Calculations on Al3AsSb2 in P3m1 with MS0 yield a volume of 27.5 Å³/atom.
Calculations on B27-TiB with GGA-PBEsol yield a volume of 10.4 Å³/atom. Measurements on it find a volume of 10.67 Å³/atom (diffraction).
Calculations on ordered MgSe₀.₂₅Te₀.₇₅ in R3m with r²SCAN yield a volume of 31.8 Å³/atom.
Calculations on AgBC₄P₂N₂ in Cmm2 with GGA-PBEsol yield a hole mass (harmonic mean over directions) of 1.694 m_e and a highest zone-centre vibration of the computed cell of 2260 cm⁻¹.
With LDA, we obtain for ordered Ga₀.₅Al₀.₅Te₀.₅S₀.₅ in P3m1 (under biaxial strain of -2.4% in the (0001) plane) an energy relative to the unstrained cell of 10.15 meV/atom and a mean in-plane stress, positive in tension of -2.778 GPa.
With r2SCAN+D3(BJ), we obtain for Ir₄Se₃SF₄ in R3m a mean electron effective mass of 1.08 m_e.
Calculations on ordered InSi₀.₅Ge₀.₅O₃ in P31m with MACE-MPA-0 (machine-learned potential) yield a formation energy of -1.84 eV/atom.
Calculations on rock-salt BaO in Fm-3m (-2.4% biaxial strain in the (001) plane) with GGA-PBEsol yield a theoretical smallest direct gap of 1.584 eV. In experiments on unstrained BaO (NaCl type, Fm-3m), the smallest direct gap is 3.98 eV (single crystal, 2 K, direct gap at X point).
Calculations on ordered Sr₁.₅Ca₁.₅Ga₂As₄ in C2 with GGA-PBEsol yield a formation energy of -0.86 eV/atom.
Calculations on ordered Sr₀.₅Ca₀.₅O in I4₁/amd with GGA-PBEsol yield a static dielectric constant of 23.2.
With mBEEF, we obtain for MgZr₃ in Pm3̄m (remark: doubtful) a mean Fermi velocity of 2.127 10⁵ m/s.
With GGA-PBEsol, we obtain for InGa2Al3As6 in P3m1 (+1.5% biaxial strain in the (0001) plane) a theoretical smallest direct gap of 0.403 eV.